[PET-OMat-S (machine-learned potential)] tetragonal NbRu4Ge3 (space group I4/mmm, tetragonal): lowest zone-center optical phonon frequency (negative if imaginary) = 104.1 cm^-1
[vdW-DF] tetragonal SrMoO4 (space group I4/mcm, tetragonal) (remark: doubtful: it includes the strain energy of another functional's geometry): E_f = -2.86 eV per atom [measured: SrMoO4 (I41/a): formation enthalpy -1548 kJ/mol (powder, 298.15 K, solution calorimetry)]
[DFT-r2SCAN] NaAgC2 (space group P42/mmc): mh* (harmonic average over directions) = 1.436 m₀
[DFT-PBEsol] monoclinic Cs2HgSe2 (space group C2/m, monoclinic): mh* (harmonic average over directions) = 0.773 m₀
[rVV10] monoclinic IrSnTe4 (space group P2/m, monoclinic): bulk modulus K = 49 GPa
[MACE-MPA-0 (machine-learned potential)] trigonal ordered Cd0.125Zn0.875O (space group P3m1, trigonal), +2% biaxial strain in (11-20), no Poisson relaxation: elastic strain energy = 8.398 meV atom⁻¹, average in-plane stress (tensile positive) = 4.994 GPa
[DFT-r2SCAN] monoclinic ZrO2 (space group P21/c), -1.5% uniaxial strain along [001]: theoretical minimum direct energy gap = 4.222 eV [measured: unstrained ZrO2 (monoclinic, P21/c): smallest direct gap 5.3 eV (electron energy loss spectroscopy)]
[N12] cubic In2MnZnF6 (space group Fm-3m, cubic), -3% [110] uniaxial strain, lateral dimensions fixed: magnetization M = 0.50 Bohr magnetons per atom
[DFT-HSE06] tetragonal Fe4O5 (space group I4/m, tetragonal): theoretical VBM–CBM gap = 0.00 eV
[DFT-r2SCAN] B2 TiRu: elastic constant C44 = 93.86 GPa, ν_VRH = 0.280, polycrystalline longitudinal elastic wave velocity vl = 6.750 km/s, transverse elastic wave velocity in the polycrystal = 3.731 km/s, elastic Debye temperature θD = 507.9 K
[DFT-r2SCAN] rhombohedral BaCoF6 (space group R-3m, rhombohedral): E_f = -2.81 eV per atom
[DFT-PBEsol] cubic Ta6NiAl (space group Pm-3, cubic): mean atomic volume = 16.5 Å^3/atom
[DFT-HSE06] orthorhombic ordered Hg0.5Zn0.5Se0.5Te0.5 (space group Pmm2, orthorhombic), same cell size and shape as CdZnSeTe: theoretical minimum direct energy gap = 0.727 eV
[DFT-PBEsol] orthorhombic ordered In0.25Ga0.75P0.25Sb0.75 (space group Amm2, orthorhombic): mean atomic volume = 27.7 Å^3/atom
[SOGGA] hexagonal Fe3Sn (space group P6_3/mmc, hexagonal), FM configuration: DOS within ~0.2 eV of EF = 0.643 states/eV per atom, spin polarization near the Fermi level = -8.29 %, maximum local spin moment = 2.200 μB [measured: Fe3Sn (D0_19, P63/mmc): ordered moment 2.27 μB (for Fe, 77 K)]
[MACE-MPA-0 (machine-learned potential)] monoclinic CdZnSiO4 (space group P2/m, monoclinic): lowest zone-center optical phonon frequency (negative if imaginary) = 71.84 cm^-1
[DFT-PBEsol] tetragonal Li2CN2 (space group I4/mmm, tetragonal), +1% biaxial strain in (001), no Poisson relaxation: electron effective mass m* = 0.75 m₀
[AM05] CsTaCl3 (space group P63/mmc) (remark: doubtful: it includes the strain energy of another functional's geometry): E_f = -1.18 eV per atom
[r²SCAN+SOC] SrMgAg2In2 (space group P-3m1), -0.5% biaxial strain in the (0001) plane: mean atomic volume = 24.7 Å^3/atom
[DFT-HSE06] tetragonal BeZn3Te4 (space group I-42m, tetragonal): mean atomic volume = 27.2 Å^3/atom
[DFT-PBEsol] Ni3AuSn3 (space group Cm): DOS within ~0.2 eV of EF = 0.490 states/eV per atom
[DFT-HSE06] monoclinic FrAgSnCl2F4 (space group C2, monoclinic): mean atomic volume = 26.7 Å^3/atom
[DFT-PBEsol] La2Pd4GaAl3 (space group P-4m2), -3.6% uniaxial strain along [001], other dimensions held: theoretical VBM–CBM gap = 0.00 eV
[DFT-r2SCAN] triclinic MgLiCuGeSTe3 (space group P1, triclinic): mean atomic volume = 26.8 Å^3/atom